First-principles data

At the LDA level, a (110)-oriented rock-salt scandium(III) nitride surface (6.3 Å thin film) shows an E$_{vac}$ − E$_{CBM}$ of 2.94 eV. At the vdW-DF level, the (100) surface plane of tetragonal ZrO$_{2}$ (zirconium(IV) oxide) (space group P4$_{2}$/nmc) (9.1 Å thin film) shows an E$_{vac}$ − E$_{CBM}$ of 2.44 eV. In experiments on ZrO2 (phase not stated), the electron affinity is 2.07 eV. At the PBE level, a (010)-oriented orthorhombic ordered LiTa$_{0.5}$Nb$_{0.5}$O$_{3}$ surface (space group Amm2) (13.3 Å thin film) shows an E$_{vac}$ − E$_{CBM}$ of 4.29 eV. At the PBE level, a (11-20)-oriented rhombohedral CdSnSb$_{2}$ surface (space group R3m) (9.4 Å thin film) shows an E$_{vac}$ − E$_{CBM}$ of 4.43 eV. According to WC, a (010)-oriented orthorhombic ordered Hf$_{0.5}$Zr$_{0.5}$O$_{2}$ surface (space group Cmmm) (10.4 Å thin film) has an E$_{vac}$ − E$_{CBM}$ of 4.05 eV. At the r²SCAN level, a (010)-oriented orthorhombic Ga$_{3}$PAs$_{2}$ surface (space group Imm2) (5.9 Å thin film) shows an E$_{vac}$ − E$_{CBM}$ of 4.81 eV. At the PBE+D3(BJ) level, a sheet of InGaSSe (space group P3m1) (4 layers) (remark: doubtful) shows an E$_{vac}$ − E$_{CBM}$ of 4.17 eV. At the PBE+D3(BJ) level, the (110) surface of rutile ZnF2 (space group P42/mnm) (10.2 Å film) shows an E$_{vac}$ − E$_{CBM}$ of 4.87 eV. According to revPBE+D3(BJ), the (10-10) surface of wurtzite GaN (space group P63mc) (8.3 Å film) has an E$_{vac}$ − E$_{CBM}$ of 3.60 eV. When the (10-10) surface of GaN (P63mc) is measured, the electron affinity is 4.06 eV ((10-10) face, scanning tunnelling spectroscopy in vacuum). At the PBEsol level, a (0001)-oriented β-trisilicon tetranitride surface (space group P6$_{3}$/m) (5.8 Å thin film) shows an E$_{vac}$ − E$_{CBM}$ of 3.93 eV. Experimentally, Si3N4 (amorphous) has an electron affinity of 2.1 eV. According to PBE, a two-dimensional crystal of W$_{3}$Te$_{2}$S$_{4}$ has an E$_{vac}$ − E$_{CBM}$ of 3.52 eV. At the HSE06+D4 level, a (10-10)-oriented trigonal ordered CuIn$_{0.5}$Al$_{0.5}$O$_{2}$ surface (space group P-3m1) (13.5 Å thin film) shows an E$_{vac}$ − E$_{CBM}$ of 4.08 eV.